Calculated properties

LaSrON in Pmma, orthorhombic; r²SCAN; average volume per atom: 20.8 A^3/atom
C17H17N3O in P21, monoclinic; r2SCAN+rVV10; average volume per atom: 8.8 A^3/atom
AlRuHf in P-62m, hexagonal; r²SCAN; average volume per atom: 16.6 A^3/atom
Ni3Zn2Sn2 in R3m; r²SCAN; average volume per atom: 14.8 A^3/atom
Ga2Ca3Si in Pnma, orthorhombic; r²SCAN; average volume per atom: 25.9 A^3/atom
Sn8O13P2 in C2/m, monoclinic; r²SCAN; average volume per atom: 16.3 A^3/atom
C9H9ClO3 in P21, monoclinic; r2SCAN+rVV10; average volume per atom: 9.8 A^3/atom [expt.: volume 10.29 Å³/atom (122 K, diffraction)]
Ir7V3 in C2/m, monoclinic; r²SCAN; average volume per atom: 13.8 A^3/atom
EuRaTe2 in R-3m, rhombohedral; r2SCAN+rVV10; average volume per atom: 40.5 A^3/atom
C2H4K2N8O2 in P21/c, monoclinic; r2SCAN+rVV10; average volume per atom: 11.4 A^3/atom
AlPt2Mg3La2 in Cm, monoclinic; r²SCAN; average volume per atom: 22.7 A^3/atom
RhCuAg in P4/nmm; r²SCAN; average volume per atom: 14.2 A^3/atom